First-principles data

In (Im-3m); r2SCAN; volume: 26.4 Å³ per atom; vs measured: In (I4/mmm): volume = 26.02 Å³/atom (diffraction)
Fe2CoNi2 (I4mm, no. 107); PET-OMat-S (machine-learned potential); volume: 11.2 Å³ per atom
Be2TaVC2 (P-6m2, no. 187); PET-OMat-S (machine-learned potential); volume: 8.7 Å³ per atom
orthorhombic Ta3N5, +1.6% isotropic strain within the (001) plane; PET-OMat-S (machine-learned potential); volume: 13.3 Å³ per atom; vs measured: unstrained Ta3N5 (Cmcm): volume = 12.73 Å³/atom (diffraction)
inverse spinel MgGa2O4 (Imma), +2.25% uniaxial strain along [001]; PBEsol; volume: 10.2 Å³ per atom
Sb2SSeTe (R3m, no. 160); optB88-vdW; volume: 29.4 Å³ per atom
Ga2AlN3 (P3m1, no. 156), +1.5% isotropic strain within the (0001) plane; PBEsol; volume: 11.3 Å³ per atom
SnC (P3m1); PET-OMAD-S (machine-learned potential); volume: 15.9 Å³ per atom